Simulation summary

ZrTiPd2Sn2 (No. 115) by PET-MAD-S 1.6 (machine-learned potential) => G_Hill 54.76 GPa, Hill Young's modulus EH 142.4 GPa, stiffness matrix element C11 195.8 GPa, stiffness matrix element C12 73.04 GPa, stiffness matrix element C13 88.10 GPa, stiffness matrix element C33 180.3 GPa
PbB2SnO6 (No. 148) by MACE-MPA-0 (machine-learned potential) => E_form -2.14 eV atom⁻¹
HfNbNO3 (No. 4), -1.5% biaxial strain in the (001) plane, other dimensions held by r2SCAN => mean NN distance 1.994 Å, shortest Nb nearest-neighbour distance 1.925 Å, longest Nb–X distance (X = first-shell neighbor) 2.185 Å
MnFePt2 (Pmmm), +1.6% uniaxial strain along [010], other dimensions held by PBE => calculated bandgap 0.00 eV
L12 LaSn3 by PBEsol (remark: doubtful) => density of states N(E) averaged over approximately EF ± 0.2 eV 0.589 states/eV per atom
ZrTaNb4N6 (No. 12), at 5 GPa by r2SCAN => mean atomic volume 10.8 Å³ per atom
GeSi7C8 (No. 156) by PBE+D3 => calculated Eg^dir 3.272 eV
In7PAs5Sb (R3m) by HSE03 => calculated bandgap 0.00 eV
MgMnO3 (No. 140) by RPBE => largest local spin magnetic moment μ_spin 2.476 μB [experiment: MgMnO3 (R-3): ordered moment 2.527 μB (for Mn, 3 K, powder neutron diffraction)]
Sr3Hf2ZrO9 (No. 123), -3% biaxial strain in the (001) plane by HSE06@PBE => calculated bandgap 5.38 eV
In3B5Sb8 (No. 156) by PBE+D3(BJ) => E_form 0.44 eV atom⁻¹
CrVCN (P4/mmm) by PBEsol => bulk elastic modulus 295 GPa
Sr2HfZrO6 (No. 127), +2.4% biaxial strain in the (001) plane by PET-OMAD-S (machine-learned potential) => mean atomic volume 14.1 Å³ per atom
NiAl2 (No. 139), +2.25% shear strain between [001] and [100] by PBEsol (remark: without LO-TO splitting) => maximum zone-center phonon frequency (no LO-TO splitting) 453 1/cm
Fe2OTe (No. 166) by PBE (remark: not the ground state) => total magnetic moment per atom 1.54 Bohr magnetons per atom
CsCl-type RbI (No. 221), +2% biaxial strain in the (001) plane by GW (G₀W₀@PBE) => calculated Eg^dir 5.637 eV [experiment: unstrained RbI (rocksalt, Fm-3m): band gap 6.1 eV]
MoVF6Cl2 (Fm-3m) by PET-OMat-S (machine-learned potential) (remark: not the ground state) => bulk elastic modulus 91 GPa
Hf3Nb4C3N4 (No. 8), +1% uniaxial strain along [010], other dimensions held by r2SCAN => mean NN distance 2.212 Å, shortest N nearest-neighbour distance 2.176 Å, longest N–X distance (X = first-shell neighbor) 2.370 Å
Fe2CoPd (P4mm), on the lattice of Fe2CoNi by PBEsol => mean NN distance 2.398 Å, mean Pd-site bond distance (CN = 14) 2.636 Å
Heusler Ni2MnSn (Fm-3m) by PBEsol => total magnetic moment per atom 0.98 Bohr magnetons per atom [experiment: saturation moment per atom 1.012 μB (saturation magnetisation)]
Al4Te (No. 137) by PBE (remark: doubtful: it includes the strain energy of another functional's geometry) => E_form 0.23 eV atom⁻¹
cubic SrTiO3 by PBEsol => mean atomic volume 11.8 Å³ per atom [experiment: volume 11.85 Å³/atom (diffraction)]
Al2Te3 (No. 164), -2.4% uniaxial strain along [11-20] by LDA => density of states N(E) averaged over approximately EF ± 0.2 eV 0.366 states/eV per atom
Si3C5 (No. 215) by PBE (remark: without LO-TO splitting) => maximum zone-center phonon frequency (no LO-TO splitting) 882 1/cm
Se (No. 152) by PBE+D3(BJ) => reciprocal of the direction-averaged inverse hole effective mass 0.234 mₑ [experiment: hole mass 1.4 m_e (trigonal, density-of-states)]
rock salt SnSe by rev-vdW-DF2 => bulk elastic modulus 52 GPa [experiment: SnSe (alpha-SnSe, GeS type, orthorhombic Pnma): bulk modulus 31.1 GPa (synchrotron powder XRD in DAC)]
Be4HfTi3Si4 (No. 10), +4.5% shear strain between [010] and [001] by SevenNet-0 (machine-learned potential) => strain energy per atom 8.597 meV/atom, shear stress component 4.514 GPa
delta-Ni5Ga3 by revPBE => density of states N(E) averaged over approximately EF ± 0.2 eV 0.496 states/eV per atom
GaAl3As4 (Amm2), +3% uniaxial strain along [100] by GW (G₀W₀@PBE) => calculated Eg^dir 1.641 eV [experiment: unstrained Ga0.25Al0.75As (alloy, F-43m): smallest direct gap 2.42 eV (300 K, Schottky barrier photoresponse)]
GeS2 (P42/nmc), -3% biaxial strain in the (001) plane by PBE+D3(BJ) => calculated bandgap 1.31 eV [experiment: unstrained GeS2 (phase not stated): band gap 3.4 eV]
GeSi5N8 (No. 6), +1.2% biaxial strain in the (010) plane by HSE06@PBE => calculated bandgap 5.36 eV
In2GaAlS6 (No. 187), at 1 GPa by PBEsol => mean atomic volume 20.5 Å³ per atom